CuAl [P2/m] by PBEsol (remark: without LO-TO splitting) → highest-frequency Γ mode without LO–TO splitting 326 cm^-1
lanthanum sesquiselenide [P-3m1, trigonal] by PBE0@PBE → calculated electronic band gap 3.30 eV [measured: La2Se3 (I-43d): band gap 2.3 eV]
barium aluminum tantalate [Fm-3m, cubic] by MACE-MPA-0 (machine-learned potential) → min. optical phonon freq. at Γ (imag. as negative) 132.9 cm^-1
WTiC2 [P-6m2, hexagonal] by PBEsol → DOS within ~0.2 eV of EF 0.674 states/eV per atom, ⟨vF⟩ 2.663 10⁵ m/s, direction-averaged Drude plasma frequency 3.956 eV, intraband plasma frequency ωp (E ∥ ab) 4.283 eV, bare c-axis plasma frequency ωp,c 3.203 eV, ρ0λ averaged over transport directions 10.67 10⁻¹⁶ Ω m²
NaIn [Fd-3m, cubic], (001) in-plane biaxial strain of +2.4% by PBE → V/N 26.1 Å^3/atom [measured: unstrained NaIn (Fd-3m): volume 24.63 Å³/atom (diffraction)]
rock-salt magnesia, [001], [110] shear strain component = +6.75% by LDA → calculated lowest direct bandgap 4.323 eV [measured: unstrained MgO (Fm-3m): band gap 7.83 eV]
caesium silver bismuth chloride double perovskite by PBEsol → G_VRH 10.04 GPa, aggregate Young's modulus Y (VRH) 27.11 GPa, elastic constant C11 48.72 GPa, elastic constant C12 20.84 GPa, elastic constant C44 8.04 GPa [measured: C11 42.8 GPa (single crystal, 293 K, Brillouin light scattering), C12 21.2 GPa (single crystal, 293 K, Brillouin light scattering), C44 8.6 GPa (give or take 1, at 293 K, by Brillouin light scattering, on a single crystal)]
NaN3 [R-3m], +1% uniaxial strain along [0001] by PBEsol → harmonic mean of the directional hole effective masses 2.255 m_e, E_strain 0.351 meV atom⁻¹, uniaxial normal stress (compression negative) 0.784 GPa
sodium indate [R-3m, rhombohedral], (0001) in-plane biaxial strain of +3.6% by LDA → E_strain 26.07 meV atom⁻¹, average in-plane stress (σxx + σyy)/2 (tensile > 0) 9.156 GPa
AlNbCP [P3m1, trigonal] by PBEsol → DOS within ~0.2 eV of EF 0.352 states/eV per atom, ⟨vF⟩ 5.351 10⁵ m/s, G_VRH 48.42 GPa, aggregate Young's modulus Y (VRH) 130.1 GPa, elastic constant C11 228.8 GPa, elastic constant C12 164.6 GPa
AlB2-type zirconium boride, (11-20) in-plane biaxial strain of -0.8% by PBE → calculated electronic band gap 0.00 eV
boron subphosphide [R-3m, rhombohedral] by PET-OMat-S (machine-learned potential) → κl,avg (300 K) 181.4 W/(m K), 300 K lattice thermal conductivity (LTC) transverse to the c axis 189.4 W/(m K), κL,c(300 K) 165.5 W/(m K), average κL at 300 K (isotopically pure) 204.8 W/(m K) [measured: thermal conductivity 38 W/(m K) (boron carbide type, polycrystal, 300 K), thermal conductivity 0.38 W/(cm K), or 38 W/(m K) (rhombohedral), thermal conductivity 0.38 W/(cm K) (polycrystal, 298 K, impure oligocrystalline sample)]